First-principles data

BaZn$_{2}$ (Imma) by PBEsol -> θ$_{D}$^el 151.9 K
Ti$_{3}$MoAl$_{2}$ (P$\bar{3}$m1), uniaxial [0001] strain of +1.5%, laterally clamped by vdW-DF-C09 (remark: doubtful: the average over energy may be far from the value at the Fermi level itself, and can even change the other way) -> average DOS within approximately ±0.2 eV of the Fermi level 0.468 states/eV per atom
LiAgGa$_{2}$Se$_{4}$ (I$\bar{4}$) by LDA (remark: doubtful: it includes the strain energy of another functional's geometry) -> formation energy from the elements -0.63 eV atom⁻¹
CaMgPH (P63mc) by r²SCAN -> effective mass of electrons 0.56 mₑ
Ti$_{4}$NbCo$_{5}$ (P4/mmm), ε$_{biax}$ = -1.6% in the (100) plane by PBEsol+DMFT -> highest long-lived on-site d-electron moment in the paramagnetic (PM) phase 0.406 Bohr magnetons, largest equal-time local magnetic moment of any d shell 1.752 Bohr magnetons, effective mass enhancement 1.484
trüstedtite (Ni$_{3}$Se$_{4}$) by r²SCAN -> lattice parameter a 9.925 Å, D$_{calc}$ 6.686 g/cc, mean nearest-neighbour distance 2.323 Å; vs measured: a = 9.94 Å (X-ray diffraction), density 6.62 g/cm³ (trüstedite, calculated from X-ray cell)
NbCoSi (Imma) by RPA@r²SCAN -> formation energy from the elements -0.58 eV atom⁻¹
Na$_{2}$GeSSe$_{2}$ (Cmc2$_{1}$) by PET-MAD-S 1.6 (machine-learned potential) -> bulk modulus K 26 GPa
LiBi (P6$_{3}$/mmc) by PBEsol (remark: doubtful) -> average DOS within approximately ±0.2 eV of the Fermi level 0.381 states/eV per atom
BaCdAsF (P4/nmm) by MN15-L -> theoretical smallest valence-to-conduction band gap at the same k-point 1.295 eV
PtC$_{2}$O$_{4}$ (P2$_{1}$/c) by evGW@r²SCAN -> theoretical smallest valence-to-conduction band gap at the same k-point 4.442 eV, median of the optical transition energies 11.13 eV
Pd$_{6}$Cu$_{2}$B (Fm$\bar{3}$m), lattice fixed to that of Pd$_{6}$Ag$_{2}$B by r²SCAN -> bulk modulus K 117 GPa
Hf$_{3}$B$_{4}$ (Immm), pressure: 10 GPa by r²SCAN -> average DOS within approximately ±0.2 eV of the Fermi level 0.323 states/eV per atom
Sr2Ca2AsBiO (I4mm), -3% biaxial strain in the (110) plane by HSE06 -> onset of the high-absorption region (α ≥ 10/μm) 2.643 eV, reflectance at 589 nm 26.37 %, n(589 nm) 3.091, n(193 nm) 1.667, imaginary part of the refractive index at 193 nm 1.907
Mg$_{3}$Se$_{2}$S (Pm) by DD-r²SCANH -> theoretical energy band gap 4.70 eV
Sc$_{2}$Ti$_{2}$O$_{7}$ (Fd$\bar{3}$m) by HSE06 -> theoretical smallest valence-to-conduction band gap at the same k-point 3.986 eV
MnB$_{4}$ (Pnnm), uniaxial [001] strain of +1.5%, laterally clamped by MACE-MPA-0 (machine-learned potential) -> strain-induced change in total energy 1.680 meV atom⁻¹, uniaxial stress (+ tensile, − compressive) 4.862 GPa
Rh3PtCu4 (P2/m), at 12 GPa by BLYP -> average DOS within approximately ±0.2 eV of the Fermi level 0.818 states/eV per atom
MgPb$_{2}$ZnTe$_{4}$ (I$\bar{4}$) by HSE06 -> theoretical smallest valence-to-conduction band gap at the same k-point 2.085 eV, directionally averaged hole effective mass (harmonic mean) 0.583 mₑ
Ir$_{6}$Pt (C2/m) by MACE-MPA-0 (machine-learned potential) -> lowest optical phonon frequency at Γ (imaginary shown as negative) 114.6 1/cm
K2NiF4-type Ca$_{2}$GeO$_{4}$ by r²SCAN -> directionally averaged hole effective mass (harmonic mean) 1.284 mₑ
Sc2AsSb (R-3m) by r²SCAN -> lattice parameter a 3.997 Å, c-axis length 19.91 Å, D$_{calc}$ 5.184 g/cc, mean nearest-neighbour distance 2.804 Å, distance from antimony to the closest atom in its first coordination shell 2.924 Å, longest Sb–neighbour distance in the first coordination sphere 2.924 Å
Sc$_{2}$W (I4/mmm) by AM05 -> average DOS within approximately ±0.2 eV of the Fermi level 1.524 states/eV per atom, mean magnitude of the group velocity on the Fermi surface 3.044 10⁵ m/s
In$_{2}$AsSb$_{2}$P$_{5}$ (I$\bar{4}$m2) by r²SCAN -> average DOS within approximately ±0.2 eV of the Fermi level 0.317 states/eV per atom